crystal & system & theory & computed lowest direct bandgap [eV] & experiment \\
\hline
high tridymite (SiO2) & (0001) biaxial strain, ε = +2% & HSE06@PBE & 7.018 & unstrained SiO2 (P42/mnm): optical gap 8.75 eV (single crystal, 290 K, optical absorption threshold) \\